DFT results

At the DFT-PBE level, TiWCN (P4/mmm) shows a formation energy per atom of -0.59 eV per atom.

According to DFT-PBE, tetragonal YC2 (I4/mmm) has a volume of 13.9 Å³ per atom. Measurements on it find a volume of 13.95 Å³/atom (diffraction).